Computed values

When Al2CuMg [Cmcm] is calculated with DFT-r2SCAN, the theoretical bandgap energy is 0.00 eV.
When the ilmenite-type O3SnZn(0001) surface [R-3] is calculated with HSE06, as a correction to r2SCAN+rVV10, the HSE06 ionization potential is 7.85 eV and the E_vac − E_CBM (HSE06, most stable face) is 4.45 eV.
When SrCuGe3 [I4mm] is calculated with r2SCAN+rVV10, the incompressibility is 75 GPa.
We ran optB86b-vdW on N2Y3 [R-3m] (face: (0 0 1)) and found that its surface energy of the most stable (001) termination is 1.12 J/m2 and its work function of the most stable (001) termination is 4.18 eV.
We ran DD-RSH-CAM on BeCN2 [I-4m2] and found that its theoretical smallest vertical gap relative to the band gap E_g, both from DD-RSH-CAM is 0.42 eV.
We ran DFT-r2SCAN on the tetragonal Si3W5(211) surface and found that its WF is 4.59 eV.
When Sm2CuGe2O8 [Cm] is calculated with DFT-r2SCAN (remark: 4f moments left out), the total magnetic moment per atom is 0.00 Bohr magnetons per atom.
When the SSe2Zr2(10-1) surface [C2/m] is calculated with DFT-r2SCAN, the WF is 4.07 eV.
We ran r2SCAN+rVV10 on the HgLiPS4(100) surface [I-4] and found that its electron affinity at the semilocal level is 3.61 eV and its semilocal ionisation potential IP = E_vac − E_V is 6.28 eV.
We ran r2SCAN+rVV10 on KBa2Pt [P-3m1] and found that its total magnetic moment per atom is 0.00 Bohr magnetons per atom.
When Al6AuH36Li5Rb12 [R-3] (without spin polarization) is calculated with r2SCANh, the calculated density is 2.73 g/cm³.
When Al2GeS [I-42d] is calculated with r2SCAN+rVV10, the shear modulus G is 38 GPa and the Young's modulus of elasticity is 96 GPa.
We ran r2SCAN+rVV10 on CaK2O4Pb [P2/m] and found that its atomic volume is 15.5 Å³/atom.
We ran r2SCANh on GeIn8O28Si7 [Cm] and found that its theoretical E_g^SOC is 4.47 eV, its calculated density is 5.14 g/cm³ and its energy above the lowest-energy combination of other phases is 2 meV per atom.
We ran DFT-r2SCAN on BaPd(NO2)4·H2O [P21/c] and found that its incompressibility is 29 GPa.
We ran DFT-r2SCAN on Sc3N2 [R-3m] and found that its E_form is -1.74 eV atom⁻¹.
When O4SiV2 [Pnma] is calculated with r2SCAN+U, the incompressibility is 143 GPa.
We ran DFT-r2SCAN on LiAg7 [P4/mmm] and found that its calculated density is 9.34 g/cm³, its energy above the lowest-energy combination of other phases is 6 meV per atom, its cohesive energy per atom is 2.76 eV atom⁻¹ and its DOS at E_F is 0.28 per eV per atom.
When spinel CdSe4Y2 is calculated with DFT-HSE06, the hole Fermi surface complexity factor (HSE06) is 1.8, the m_h* in the lightest direction (HSE06) is 0.77 mₑ, the HSE06 hole effective mass along the heaviest direction is 0.77 mₑ, the HSE06 minimum direct VB1–VB2 splitting near the VBM is 0.00 eV, the assured valence-band Fermi surface complexity factor N_v*K* from HSE06 is 1.8 and the assured m*_DOS,h (HSE06) is 1.15 mₑ.
When chalcopyrite As2MgSn is calculated with an optimally tuned hybrid (PBE-based), the optimally tuned α_SR is 27.1 % and the spread of the Wannier function used for tuning is 3.12 Å².
We ran r2SCAN+rVV10 on HfSe3 [P21/m] and found that its incompressibility is 39 GPa.
When the Ir2La3(10-10) surface [R-3] is calculated with DFT-r2SCAN, the surface formation energy is 0.85 J/m2.
In the lab, LaTe (Fm-3m) shows a volume of 32.91 Å³/atom (diffraction). We ran DFT (LDA) on rocksalt LaTe and found that its atomic volume is 31.9 Å³/atom.
When 2H-MoS2 [P63/mmc] is calculated with QSGW with the vertex, the quasiparticle band gap from QSGW including vertex corrections is 1.38 eV and the lowest direct QP bandgap (QSGW incl. vertex correction) is 1.96 eV.